DFT results

ordered MnS0.5Te0.5 (space group R-3m); DFT (PBE) (remark: not the ground state); ρ: 5.802 g/cm^3; nearest-neighbor distance averaged over all atoms: 2.611 angstrom; cell parameter a: 3.759 angstrom; unit-cell edge length c: 18.91 angstrom; ⟨d⟩ from the Mn site to its 6 NNs: 2.691 angstrom
InScN2 (space group P3m1), +1% biaxial strain in the (0001) plane; PET-MAD-S 1.6 (machine-learned potential); cell volume per atom: 15.0 Å³/atom
TaWSSe3 (space group P3m1), -1% uniaxial strain along [11-20]; r2SCAN meta-GGA; density of states within about 0.2 eV of the Fermi energy: 0.420 states/eV per atom
Al2GaInN4 (space group P4/mmm), 4 GPa; DFT (PBEsol); relative change in volume ΔV/V0: -1.725 %
BiNi2SbY2 (space group R3m), -3% equibiaxial strain in (0001); DFT (PBEsol); cell parameter a: 4.341 angstrom; unit-cell edge length c: 22.51 angstrom; ρ: 8.490 g/cm^3; nearest-neighbor distance averaged over all atoms: 2.676 angstrom; d_min(Y–first shell): 2.678 angstrom; largest Y–ligand distance in the first coordination shell: 3.131 angstrom
Ag4CuInSn2 (space group Pm), -3% biaxial strain in the (010) plane; r2SCAN meta-GGA; calculated E_gap: 0.00 eV
ordered CuCl0.8Br0.2 (space group I4/mmm); r2SCAN meta-GGA; heat of formation: -0.38 eV/atom
As2IP (space group P3m1); revTPSS; density of states within about 0.4 eV of the Fermi energy: 0.391 states/eV per atom
ordered Ge0.25Si0.75O2 (space group P2/m); DFT (PBEsol); heat of formation: -2.55 eV/atom
NZr (space group P6_3/mmc), +1.5% equibiaxial strain in (0001); optB88-vdW (remark: doubtful); mean Fermi velocity ⟨vF⟩: 4.537 10⁵ m/s
BInSb2 (space group P3m1); DFT (PBEsol) (remark: without LO-TO splitting); highest-frequency Γ mode without LO–TO splitting: 506 1/cm
O6Pb2TiZr (space group Pmm2); r2SCAN meta-GGA; cell volume per atom: 13.8 Å³/atom
luzonite AlGa3As4 (space group P-43m); revTPSS; cell volume per atom: 22.8 Å³/atom
C2SiTi (space group R3m); DFT (PBE); hole effective mass (harmonic mean over directions): 1.425 mₑ
B2GaN2P (space group P3m1); PET-OMat-S (machine-learned potential); cell volume per atom: 9.9 Å³/atom
AlGaIn2N4 (space group Pm), uniaxially strained by +2% along [010]; PET-OMat-S (machine-learned potential); energy relative to the unstrained structure: 3.404 meV per atom; tension-positive uniaxial stress: 3.913 GPa
Co2GeNi2Si3 (space group Pm), -3% equibiaxial strain in (001); DFT (PBE); cell parameter a: 5.098 angstrom; unit cell dimension b: 3.116 angstrom; unit-cell edge length c: 6.023 angstrom; ρ: 6.804 g/cm^3; nearest-neighbor distance averaged over all atoms: 2.269 angstrom; d_min(Ni–first shell): 2.242 angstrom
rocksalt AgF, -0.5% equibiaxial strain in (110); DFT (PBEsol) (remark: doubtful); density of states within about 0.2 eV of the Fermi energy: 0.218 states/eV per atom
ordered W0.5Mo0.5Se2 (space group P-6m2), -1.6% equibiaxial strain in (0001); GFN1-xTB (tight binding); hole effective mass (harmonic mean over directions): 0.785 mₑ; energy relative to the unstrained structure: 5.520 meV per atom; direction-averaged in-plane stress σip (positive for tension): -2.963 GPa
Ag2AlCo (space group P3m1); revTPSS (remark: doubtful); largest local spin magnetic moment μ_spin: 1.294 Bohr magnetons
AlB3N2P2 (space group P-6m2); r²SCAN+rVV10; CBM effective mass: 0.32 mₑ
AlBN2 (space group P3m1), -3% biaxial strain in the (0001) plane; DFT (PBE); lowest ω_opt(Γ) (< 0 if imaginary): 148.3 1/cm; mean electronic dielectric constant ε∞: 4.829
Ga2Al3P3As2 (space group Cm); DFT (PBE); cell parameter a: 13.12 angstrom; unit cell dimension b: 3.960 angstrom; unit-cell edge length c: 9.697 angstrom; ρ: 3.509 g/cm^3; nearest-neighbor distance averaged over all atoms: 2.406 angstrom; cell angle beta (conventional cell): 119.6 °
As3Ga2In (space group I-4m2); PET-OMAD-S (machine-learned potential); lowest ω_opt(Γ) (< 0 if imaginary): 52.18 1/cm
InGaAs2 (space group P3m1), +1.5% biaxial strain in the (11-20) plane; DFT (PBE) (remark: without LO-TO splitting); highest-frequency Γ mode without LO–TO splitting: 224 1/cm
Ba3O9SrTa2 (space group P-3m1), -2% equibiaxial strain in (11-20); DFT (PBEsol); lattice strain perpendicular to the (11-20) planes: 1.544 %
Mg2Sb (space group Fm-3m); DFT (PBE); lowest ω_opt(Γ) (< 0 if imaginary): 157.6 1/cm
IrO4Ti (space group Cmmm), uniaxially strained by +1.5% along [001]; DFT-LDA; density of states within about 0.2 eV of the Fermi energy: 0.354 states/eV per atom; energy relative to the unstrained structure: 3.047 meV per atom; tension-positive uniaxial stress: 6.379 GPa
Ga4SSeTe2 (space group Pm); HSE06@PBE; calculated minimum direct band gap: 1.179 eV
F6NiPt (space group R-3); LDA+U; largest local spin magnetic moment μ_spin: 1.712 Bohr magnetons
rutile O2Sn, uniaxially strained by +3% along [001]; MS2; calculated E_gap: 1.18 eV; vs measured: unstrained O2Sn (P42/mnm): band gap 3.6 eV (300 K, optical)
F4Se (space group P2_12_12_1); PBE+D3(BJ) (remark: doubtful); CBM effective mass: 3.47 mₑ